| formula | symmetry | case | method | remark | result | observed |
|---|---|---|---|---|---|---|
| Föppl-structure LiO | - | Au atom occupying a Li lattice site (Au_Li) (site 2 of 2), dopant: Au, 25% | HSE03 | - | theoretical widest gap in the density of states around E_F 2.047 eV; theoretical gap between the highest occupied and lowest unoccupied levels 2.047 eV | undoped LiO (P63/mmc): optical gap 3.0 eV (powder, 295 K, UV/Vis diffuse reflectance) |
| monoclinic SrB2S4 | P2/m | Se atom occupying a S lattice site (Se_S) (site 1 of 2), 1 out of 16 | DD-PBE0 | - | theoretical widest gap in the density of states around E_F 3.748 eV; theoretical gap between the highest occupied and lowest unoccupied levels 3.748 eV | - |
| rhombohedral Sr3ScRhO6 (strontium scandium rhodium oxide) | R-3c | In atom occupying a Sr lattice site (In_Sr), 1 out of 12 | B3LYP | - | theoretical widest gap in the density of states around E_F 1.723 eV; theoretical gap between the highest occupied and lowest unoccupied levels 1.339 eV; net spin magnetic moment per cell 1 μB; largest on-site spin moment 0.232 μB | - |
| orthorhombic Cu2CdSiSe4 | Pmn2_1 | Bi atom occupying a Cd lattice site (Bi_Cd), 1 out of 4 | DFT-HSE06 | - | theoretical widest gap in the density of states around E_F 0.907 eV; theoretical gap between the highest occupied and lowest unoccupied levels 0.907 eV; net spin magnetic moment per cell 1 μB; largest on-site spin moment 0.348 μB | - |
| Cu2CdSnTe4 | I-42m | Fe substituting for Cd, 1 in 4 | r2SCANh | - | theoretical widest gap in the density of states around E_F 0.419 eV; theoretical gap between the highest occupied and lowest unoccupied levels 0.419 eV; net spin magnetic moment per cell 4 μB; largest on-site spin moment 3.502 μB | - |
| monoclinic YBiCl6 (yttrium bismuth chloride) | C2 | S atom occupying a Cl lattice site (S_Cl) (site 2 of 3), 1 out of 24 | vdW-DF-C09 | - | theoretical widest gap in the density of states around E_F 3.107 eV; theoretical gap between the highest occupied and lowest unoccupied levels 0.466 eV | - |
| triclinic Cd6SeTe5 | P1 | I atom occupying a Se lattice site (I_Se), 1 out of 4 | vdW-DF2 | doubtful: the result may owe much to the strain of another method's geometry | theoretical widest gap in the density of states around E_F 0.329 eV; theoretical gap between the highest occupied and lowest unoccupied levels 0.000 eV | - |
| chalcopyrite AgInSe2 | I-42d | P atom occupying an In lattice site (P_In), 1 out of 10 | B1WC | - | theoretical widest gap in the density of states around E_F 1.082 eV; theoretical gap between the highest occupied and lowest unoccupied levels 1.082 eV | undoped AgInSe2 (chalcopyrite, I-42d): band gap 1.2 eV (298 K) |
| Sr4PbO5 | I4 | neutral Pb-on-Sr antisite, 30-atom cell | DFT-HSE06 | - | theoretical widest gap in the density of states around E_F 3.563 eV; theoretical gap between the highest occupied and lowest unoccupied levels 3.563 eV | - |
| triclinic PdAg2F5 (palladium silver fluoride) | P-1 | neutral F vacancy (V_F) (site 3 of 3), 32-atom simulation cell | mBEEF | doubtful | theoretical widest gap in the density of states around E_F 0.697 eV | - |
| OsCd2C6N6 | P-31m | - | DFT-HSE06 | - | theoretical widest gap in the density of states around E_F 3.762 eV; theoretical gap between the highest occupied and lowest unoccupied levels 3.762 eV | - |
| rhombohedral Sb2S2Te | R3m | Bi atom occupying a Sb lattice site (Bi_Sb) (next to 3 S and 3 Te), 1 out of 14 | MN12-SX | doubtful: the cells may differ in a second way, such as a distortion that only some of them made, so their differences needn't come from the stated change | theoretical widest gap in the density of states around E_F 1.242 eV; theoretical gap between the highest occupied and lowest unoccupied levels 1.242 eV | - |
| orthorhombic Pb3SnTe4 (lead tin telluride) | Cmmm | neutral Te vacancy (V_Te) (next to 5 Pb and 1 Sn), 32-atom simulation cell | CAM-B3LYP | - | theoretical widest gap in the density of states around E_F 2.422 eV; theoretical gap between the highest occupied and lowest unoccupied levels 2.422 eV | - |
| monoclinic Cs4RhO4 (cesium rhodium oxide) | C2/m | - | BLYP | - | theoretical widest gap in the density of states around E_F 0.415 eV; theoretical gap between the highest occupied and lowest unoccupied levels 0.415 eV | - |
| monoclinic LiBaPO4 | Cc | Si atom occupying a P lattice site (Si_P), 1 out of 6 | DFT-HSE06 | - | theoretical widest gap in the density of states around E_F 4.376 eV; theoretical gap between the highest occupied and lowest unoccupied levels 2.070 eV; net spin magnetic moment per cell 1 μB; largest on-site spin moment 0.453 μB | - |
| triclinic AuPSe4 | P-1 | Bi atom occupying a Se lattice site (Bi_Se) (site 3 of 4), 1 out of 24 | HSE06+D3(BJ) | - | theoretical widest gap in the density of states around E_F 0.830 eV; theoretical gap between the highest occupied and lowest unoccupied levels 0.000 eV | - |